formula & symmetry & system & method & result & experiment \\
\hline
tetragonal MnPt & P4/mmm & (110) biaxial strain, ε = +0.75% & PET-OMat-S (machine-learned potential) & average volume per atom 15.1 Å^3/atom & unstrained MnPt (P4/mmm): volume = 13.79 Å³/atom (diffraction) \\
cubic Ag$_{3}$HfS$_{4}$ & P-43m & - & PBEsol & ν$_{H}$ 0.334; longitudinal acoustic velocity (polycrystalline average) 2.906 km/s; polycrystalline transverse sound velocity 1.450 km/s; Debye temperature from elastic wave velocities 161.5 K & - \\
rhombohedral GeSb$_{2}$Se$_{2}$Te$_{2}$ & R-3m & (10-10) biaxial strain, ε = +2% & PBEsol & average DOS within approximately ±0.2 eV of the Fermi level 0.160 states/eV per atom; total energy per atom referenced to zero strain 6.066 meV/atom; ⟨σ$_{∥}$⟩ (tension positive) 1.740 GPa & - \\
rhombohedral CdF$_{6}$Pb & R-3 & - & MN12-SX & calculated VBM–CBM gap 3.91 eV & - \\